Computed values

When 3R-AlCuO$_{2}$ is calculated with PBEsol, the min. optical phonon freq. at Γ (imag. as negative) is 151.7 cm-1, the lattice thermal conductivity at room temperature, averaged over x, y and z is 61.96 W/(m K), the κ$_{L}$ perpendicular to c at room temperature is 56.03 W/(m K), the κ$_{L}$ along the c axis at room temperature is 73.83 W/(m K) and the orientation-averaged phonon thermal conductivity at room temperature for isotopically pure material is 62.82 W/(m K). In experiments on it, the thermal conductivity is 3.5 W/(m K) (delafossite, 298 K) and the thermal conductivity is 3.5 W/(m K) (delafossite, 298 K, bulk material).

When ZnSiN$_{2}$ (R3m, no. 160) ((0001) plane strained biaxially by -0.75%) is calculated with PBE+D3(BJ), the calculated min. direct gap is 0.781 eV.

We ran optB88-vdW on rock-salt ZnO (Fm$\bar{3}$m, no. 225) and found that its relative energy vs. the wurtzite polymorph is 75.18 meV atom⁻¹.

When NbZrCN (P3m1, no. 156) is calculated with PBEsol, the bulk modulus B is 283 GPa.

When rock-salt HfN (Fm-3m) is calculated with PBE, the DOS within ~0.2 eV of E$_{F}$ is 0.312 states/eV per atom, the mean magnitude of the group velocity on the Fermi surface is 10.64 10⁵ m/s, the direction-averaged Drude plasma frequency is 9.157 eV and the (ρλ)_avg over directions is 6.532 10⁻¹⁶ Ω m². Experimentally, HfN (Fm-3m) has a plasma energy of 8.09 eV (film, 295 K, Drude-Lorentz fit to published optical spectra).

We ran rVV10 on AlAs (at 1 GPa) and found that its average volume per atom is 24 A^3/atom. Experimentally, AlAs (F-43m) at ambient pressure has a volume of 22.67 Å³/atom (diffraction).

We ran WC on Mo (Im-3m) and found that its DOS within ~0.2 eV of E$_{F}$ is 0.626 states/eV per atom, its mean magnitude of the group velocity on the Fermi surface is 7.920 10⁵ m/s, its direction-averaged Drude plasma frequency is 8.745 eV and its (ρλ)_avg over directions is 5.943 10⁻¹⁶ Ω m². Measurements on it find a plasma energy of 5.78 eV (from infrared Drude fit, optical). Measurements on Mo (Im-3m) find a product of resistivity and mean free path of 7.7 10⁻¹⁶ Ω m² (film, 295 K, by Fuchs' model, Fuchs-Sondheimer fit of resistivity against thickness).

We ran MS2 on Hg$_{2}$Ca (P6/mmm, no. 191) and found that its DOS within ~0.2 eV of E$_{F}$ is 0.475 states/eV per atom and its mean magnitude of the group velocity on the Fermi surface is 6.388 10⁵ m/s.

We ran PBEsol on antiperovskite Ca$_{3}$NSb ((111) plane strained biaxially by -3%) and found that its calculated electronic band gap is 0.2 eV.

When NaCl-type KH is calculated with PBE, the average volume per atom is 23 A^3/atom. Experiment gives it a volume of 23.15 Å³/atom (diffraction).

When BaCu2Se2 (I4/mmm) (-1.5% biaxial strain in the (001) plane, other dimensions held) is calculated with PBEsol (remark: doubtful: the gap is so narrow that the bands may be inverted), the average electron effective mass is 0.11 m_e.

We ran PBEsol on TaTiC$_{2}$ (P4/mmm, no. 123) and found that its enthalpy of formation is -0.9 eV atom⁻¹.